ordered AlP0.375As0.625 (space group Amm2, no. 38) | GFN1-xTB (tight binding) (remark: without LO-TO splitting) | top zone-centre optical mode: 411 cm⁻¹
tetragonal GeO2, +3% biaxial strain in the (001) plane, other dimensions held | GGA-PBE (remark: without LO-TO splitting) | top zone-centre optical mode: 724 cm⁻¹ [observed: unstrained GeO2 (rutile, P42/mnm): highest zone-centre phonon 870 cm⁻¹ (single crystal, nonpolarized backscattering Raman)]
AuAg2CuIn (space group R3m) | PET-MAD-S 1.6 (machine-learned potential) (remark: without LO-TO splitting) | top zone-centre optical mode: 190 cm⁻¹
ordered K1.5Na0.5WO3 (space group P-3, no. 147) | SevenNet-0 (machine-learned potential) (remark: without LO-TO splitting) | top zone-centre optical mode: 824 cm⁻¹